When orthorhombic Cs₂Ni₃S₄ in Fmmm is calculated with r2SCAN+rVV10, the magnetic moment per atom is 0.00 μB/atom. When rhombohedral Na₂MgIn₂S₅ in R3m is calculated with r2SCAN+rVV10, the V/N is 20.3 Å^3/atom. We ran r2SCAN+U on Na2VBr4 in Cmmm and found that its V/N is 28.4 Å^3/atom. We ran r2SCAN+U on monoclinic dichromium pentoxide in C2/c and found that its density is 4.56 g/cm³ and its total DOS at the Fermi energy is 0.311 per eV per atom. When FeReF7 in P1 is calculated with r2SCAN+U, the V/N is 14.6 Å^3/atom. We ran DFT-PBE on cotunnite-type SrCl2 in Pnma and found that its formation energy per atom is -2.52 eV/atom. When SrCl2 (cubic, Fm-3m) is measured, the formation enthalpy is -828.9 kJ/mol (298 K). We ran DFT-r2SCAN on monoclinic cadmium pyrovanadate in C2/m and found that its V/N is 14.1 Å^3/atom. In experiments on Cd2V2O7 (P-1), the volume is 12.79 Å³/atom (296 K, diffraction). When tetragonal Rb₂NiMnCl₆ in P4/mmm is calculated with r2SCANh, the calculated electronic band gap is 3.21 eV. When rhombohedral Y₂Co₃Al in R3̄m is calculated with DFT-r2SCAN, the magnetic moment per atom is 0.66 μB/atom. When orthorhombic PrCo₅P₃ in Cmcm is calculated with DFT-PBE, the shear modulus is 97 GPa and the Young's modulus (Y) is 249 GPa. When triclinic MgCoB₂O₅ in P1̄ (double counting: following, kelvin: 600) is calculated with PBEsol+DMFT at 600 K, paramagnetic, the paramagnetic DFT+DMFT gap is 4.9 eV, the max. long-lived local moment mz (DMFT, PM phase) is 2.9 μB and the largest instantaneous local magnetic moment along one axis from DMFT is 2.91 μB. We ran DFT-r2SCAN on cristobalite-type boron phosphate and found that its bulk modulus B is 64 GPa. Experiment gives it a bulk modulus of 56 GPa (powder, high-pressure X-ray diffraction).